DFT results

* CsLi2Ba2MgF9 [P63/mmc], compare: mixture: LDA volume in LDA 12.66 Å³ per atom, formation energy in LDA -3.649 eV per atom
* TaON [P21/m, monoclinic], compare: structure: LDA volume in LDA 10.45 Å³ per atom, formation energy in LDA -2.224 eV per atom; vs lab value: TaON (P21/c): volume 10.66 Å³/atom (diffraction)
* Lu7Cr5O18 [P21/c], compare: mixture: LDA volume in LDA 10.43 Å³ per atom, formation energy in LDA -3.169 eV per atom, largest moment on an atom in LDA 2.17 μB
* CuNiO(PO4) [C2/m, monoclinic], compare: mixture: LDA volume in LDA 10.51 Å³ per atom, formation energy in LDA -1.571 eV per atom, largest moment on an atom in LDA 0.75 μB
* Fe3As2P4 [Pnnm, orthorhombic], compare: mixture: LDA volume in LDA 12.82 Å³ per atom, formation energy in LDA -0.565 eV per atom
* ThOs3B2 [P6/mmm], compare: mixture: LDA volume in LDA 13.33 Å³ per atom, formation energy in LDA -0.361 eV per atom
* SrBe2CrN4 [P31c, trigonal], compare: mixture: LDA volume in LDA 11.60 Å³ per atom, formation energy in LDA -1.079 eV per atom
* ScPdAs [P-62m, hexagonal], compare: structure: LDA volume in LDA 16.20 Å³ per atom, formation energy in LDA -1.199 eV per atom
* Fe2Sc3Al3O12 [Ia-3d, cubic], compare: mixture: LDA volume in LDA 9.99 Å³ per atom, formation energy in LDA -2.974 eV per atom, largest moment on an atom in LDA 3.72 μB
* PdAuSn8 [C222, orthorhombic], compare: mixture: LDA volume in LDA 23.54 Å³ per atom, formation energy in LDA -0.193 eV per atom
* ZrSe2S [Pnma, orthorhombic], compare: elements: LDA volume in LDA 21.19 Å³ per atom, formation energy in LDA -1.199 eV per atom
* Mg5Ir2Pt [I41/amd], compare: mixture: LDA volume in LDA 15.27 Å³ per atom, formation energy in LDA -0.431 eV per atom
* WC-type MoC, compare: mixture: LDA volume in LDA 10.00 Å³ per atom, formation energy in LDA -0.230 eV per atom; vs lab value: formation enthalpy -8.4 kJ/mol (simple hexagonal, 298 K)
* V4C2N [C2, monoclinic], compare: mixture: LDA volume in LDA 9.41 Å³ per atom, formation energy in LDA -0.891 eV per atom
* LaPrN2 [P3m1, trigonal], compare: mixture: LDA (remark: 4f levels left out) volume in LDA 20.31 Å³ per atom, formation energy in LDA -1.453 eV per atom
* λ-MnO2, compare: structure: LDA volume in LDA 10.31 Å³ per atom, formation energy in LDA -1.792 eV per atom, largest moment on an atom in LDA 2.40 μB; vs lab value: MnO2 (P42/mnm): volume 9.25 Å³/atom (diffraction); MnO2 (pyrolusite, P42/mnm): formation enthalpy -520 kJ/mol, or -1.796 eV/atom (298 K)
* Sc3Pt3AlSi2 [P-62m, hexagonal], compare: mixture: LDA volume in LDA 15.80 Å³ per atom, formation energy in LDA -1.230 eV per atom
* Fe2TiO5 [Cmcm, orthorhombic], compare: mixture: LDA volume in LDA 10.67 Å³ per atom, formation energy in LDA -2.091 eV per atom, largest moment on an atom in LDA 3.15 μB; vs lab value: volume 11.32 Å³/atom (diffraction), formation enthalpy -1753.5 kJ/mol, or -2.2717 eV/atom (pseudobrookite, 298 K)
* TiP2 [Pnma, orthorhombic], compare: mixture: LDA volume in LDA 13.44 Å³ per atom, formation energy in LDA -0.987 eV per atom
* Li2HfO3 [C2/c], compare: structure: LDA volume in LDA 9.47 Å³ per atom, formation energy in LDA -3.080 eV per atom; vs lab value: formation enthalpy -1774 kJ/mol (monoclinic, 298 K)
* LaCuBi2 [P4/nmm, tetragonal], compare: mixture: LDA volume in LDA 24.99 Å³ per atom, formation energy in LDA -0.585 eV per atom
* ordered Mg0.75Cd0.25S [Pmn21, orthorhombic], compare: mixture: LDA volume in LDA 22.34 Å³ per atom, formation energy in LDA -1.256 eV per atom
* NaLi2AlF6 [Pc, monoclinic], compare: mixture: LDA volume in LDA 9.32 Å³ per atom, formation energy in LDA -3.407 eV per atom
* Li2Cu2Co5O10 [P-3m1], compare: mixture: LDA volume in LDA 8.54 Å³ per atom, formation energy in LDA -1.430 eV per atom, largest moment on an atom in LDA 0.29 μB
* BaCuBi [P63/mmc, hexagonal], compare: mixture: LDA volume in LDA 28.58 Å³ per atom, formation energy in LDA -0.568 eV per atom; vs lab value: volume 30.43 Å³/atom (diffraction)
* NaCuS [P4/nmm], compare: mixture: LDA volume in LDA 15.56 Å³ per atom, formation energy in LDA -0.688 eV per atom
* KNa2Sb [Fm-3m, cubic], compare: mixture: LDA volume in LDA 26.60 Å³ per atom, formation energy in LDA -0.494 eV per atom
* orthorhombic KClO4, compare: mixture: LDA volume in LDA 13.52 Å³ per atom, formation energy in LDA -1.013 eV per atom; vs lab value: volume 14.80 Å³/atom (120 K, diffraction), formation enthalpy -432.8 kJ/mol (298.15 K, evaluated thermochemical table)
* U2ONS2 [P-4m2], compare: mixture: LDA volume in LDA 14.94 Å³ per atom, formation energy in LDA -2.082 eV per atom, largest moment on an atom in LDA 1.14 μB
* Ca2SbF4 [P-3m1, trigonal], compare: mixture: LDA volume in LDA 15.48 Å³ per atom, formation energy in LDA -3.559 eV per atom
* YPtSb [F-43m, cubic], compare: elements: LDA volume in LDA 22.67 Å³ per atom, formation energy in LDA -1.263 eV per atom; vs lab value: volume 23.05 Å³/atom (diffraction)
* LiSnF3 [R3m, rhombohedral], compare: mixture: LDA volume in LDA 11.96 Å³ per atom, formation energy in LDA -2.711 eV per atom